GLLB-SC gives trigonal MgN2Si (P3m1, #156) a calculated Eg^dir of 3.245 eV. Experimentally, MgN2Si (Pna21) has a smallest direct gap of 6.35 eV (film, optical transmittance).
GGA-PBEsol gives the (11-20) surface of Cd2Zn3S4Se (R3m) (4.0 Å film) a calculated Eg^dir of 2.316 eV.
DFT-LDA predicts that an isolated sheet of monoclinic Bi3SbSeTe5 (Cm, #8) (2-layer stack) has a calculated Eg^dir of 0.506 eV.
HSE03 predicts that the (11-20) surface of Pb2SnS2Te (P3m1) (8.7 Å film) has a calculated Eg^dir of 1.478 eV.
HSE06@PBE predicts that a (11-20)-oriented surface of rhombohedral LiNbS3 (R3c, #161) (9.5 Å thick) has a calculated Eg^dir of 2.345 eV.
DFT-LDA predicts that monoclinic ordered GeSe0.5Te0.5 (P2_1/m, #11) (remark: doubtful: the gap is so narrow that the bands may be crossed or inverted) has a calculated Eg^dir of 0.165 eV.
HSE06@PBE predicts that In4GaP4As (Cm) has a calculated Eg^dir of 1.196 eV.
PBE0@PBE gives orthorhombic ordered Ge0.5Si0.5O2 (Cmmm, #65) a calculated Eg^dir of 5.804 eV.